First-principles data

ordered Ga0.5Al1.5BP3 (C2), Ge-on-P substitution (next to 2 Al and 2 B), 1 in every 18 substituted by LDA (remark: doubtful: it includes the strain energy of another functional's geometry) => substitution energy 1.65 eV
CuScOS(11-20) surface (R-3m), 5.4 Å slab by PBEsol => ionisation energy 4.32 eV
BaCo2F6 (P-31m) by HISS => CBM effective mass 0.54 m_e
ZnNiGeO4 (Cmcm) by r2SCAN+SOC (remark: not the ground state) => maximum local spin moment 1.699 μ_B, max. abs. orbital moment on a single atom 0.083 μ_B
Sn4CoMn(1 0 0) surface (I422), 12.9 Å slab by WC => workfunction 4.10 eV
Ni5Pt3(1 1 0) surface (P4/mmm), 9.4 Å slab by r2SCAN => DOS within ~0.2 eV of E_F 0.927 states/eV per atom, degree of spin polarisation around E_F -67.50 %, maximum local spin moment 1.130 μ_B
Bi2PtNi(11-20) surface (P-3m1), 10.7 Å slab by optB86b-vdW => workfunction 4.45 eV
Al2CaO4 (P21/m), Sc-on-Ca substitution, 1 in every 4 substituted by WC (remark: doubtful: it includes the strain energy of another functional's geometry) => substitution energy 1.75 eV
SnSr2Sb2 (P4/mbm), neutral interstitial H atom, periodic cell with 30 atoms by r2SCAN => DOS within ~0.4 eV of E_F 0.473 states/eV per atom
Na2PdSe2 (Cmc21), Cl substituting for Se (site 2 of 2), 5% Cl by r2SCAN => calculated largest E_g near the Fermi energy 0.818 eV, calculated energy gap between occupied and unoccupied states 0.000 eV
RbMgCrF6 (P312) by PBEsol => maximum local spin moment 2.507 μ_B
VNiO4 (C2/m) by CHGNet 0.3.0 (machine-learned potential) => mean atomic volume 11.8 A^3/atom
Mn2CoGa (F-43m), Si substituting for Ga, 1 in 8 by r2SCAN => cell length a 5.888 Å, ⟨d⟩ from the doped site to its 8 NNs 2.504 Å, ΔV_atom/V_atom -0.221 %
ordered Si0.5Ge0.25Sn0.25 (Ama2) by r2SCAN => cell length a 4.047 Å, lattice constant b 11.61 Å, length of lattice vector c 8.234 Å, crystallographic density D_x 4.247 g/cm^3, avg. NN distance r_NN 2.459 Å, shortest distance between non-H atoms 2.435 Å
cubic antiperovskite Ca3GeO (Pm-3m) by MS2 => mean atomic volume 21.0 A^3/atom; vs observed: volume 21.14 Å³/atom (diffraction)
SnGe11 (Pmm2), neutral Sn-on-Ge antisite defect (site 5 of 7), Ge-rich limit, 24-atom supercell by r2SCAN+rVV10 (remark: doubtful: it includes the strain energy of another functional's geometry) => defect formation enthalpy ΔH_f -0.08 eV
Ga2CuAsTe2 (F222) by r2SCAN => bulk modulus 59 GPa
ordered Cs0.5Rb0.25K0.25CdP (C2/m) by AM05 => m_h* (harmonic average over directions) 0.083 m_e
CoCu2 (P-6m2), (11-20) surface, 4.9 Å film by HSE06 => DOS within ~0.2 eV of E_F 0.332 states/eV per atom, maximum local spin moment 2.096 μ_B
Mo3WTaS10 (Cm), free-standing 2D crystal, 1-layer by HSE06+D3(BJ) => workfunction 6.06 eV
Ga6P5As (P31m), (10-10) surface, 11.6 Å film by HISS (remark: doubtful: it includes the strain energy of another functional's geometry) => γ_surf 0.83 J m⁻²
SnZrS2Te2 (C2/m) by vdW-DF-C09 => DOS within ~0.4 eV of E_F 0.257 states/eV per atom
TaV2Mn3 (P4/mmm) by HSE06 => DOS within ~0.4 eV of E_F 0.195 states/eV per atom
Al3BP3As (Pmm2) by PET-OMAD-S (machine-learned potential) => mean atomic volume 18.6 A^3/atom